First-principles data

Compound	Symmetry	System	Functional	Mean atomic volume [Å³/atom]	experimental value
Ba₂AgAuO₄	C2/m	-	MS0	17.9	-
Nb₂Mo₂CN₂	Imm2	-	r2SCAN+SOC	11.5	-
Sr2PtAuZn2Si4	C222	-	vdW-DF	20.3	-
CsNa₂SbS₄	I-42m	-	PET-OMat-S (machine-learned potential)	31.1	-
ZrTe	P6₃mc	-	PET-OMAD-S (machine-learned potential)	27.0	ZrTe (P-6m2): volume 23.68 Å³/atom (diffraction)
BaGa₄Si₃	P4/mmm	-	PBEsol	19.9	-
RbIn₂TlSe₄	P-6m2	+2% biaxial strain in the (10-10) plane	SevenNet-0 (machine-learned potential)	29.8	-
cubic GaSb	-	-	r2SCAN	28.8	-